First-principles data

HSE run on monoclinic indium titanium oxide In2Ti2O7 (space group C2/m) finished: calculated E_g = 4.88 eV
HSE run on elpasolite Cs2AgBiCl6, -1.5% biaxial strain in the (001) plane finished: V/N = 31.8 Å³/atom [lab value: unstrained Cs2AgBiCl6 (Fm-3m): volume = 31.43 Å³/atom (293 K, diffraction)]
r2SCAN-L run on Nb4Mo3Ru (space group Pmmm), +2% biaxial strain in the (001) plane, other dimensions held finished: density of electronic states g(E) within roughly 0.2 eV on either side of the Fermi level = 0.624 states/eV per atom
GGA-PBEsol run on orthorhombic BaAuSn intermetallic (space group Pnma) finished: lowest Γ-point phonon frequency excluding acoustic modes (imaginary reported as negative) = 46.51 1/cm
r²SCAN run on tetragonal Ti3Ru2Pt intermetallic (space group P4/mmm), on the lattice of Sc3Ru2Pt finished: mean nearest-neighbour distance = 2.774 Å, average nearest-neighbor distance at the 14-coordinate Ti site = 2.978 Å
r²SCAN run on tetragonal LiAgScAlS4 (space group I-4) finished: C13 = 44.75 GPa, C33 = 63.05 GPa, C44 = 20.17 GPa, ν_VRH = 0.363, longitudinal sound velocity v_l (polycrystalline) = 4.921 km/s, polycrystalline shear wave velocity = 2.284 km/s
HSE06+D3 run on orthorhombic C5BCl2MnO5 (space group Fdd2), at 3 GPa finished: calculated direct gap E_g,dir = 4.979 eV
PBEsol+SOC run on CaIn2 (space group P63/mmc) finished: calculated E_g = 0.00 eV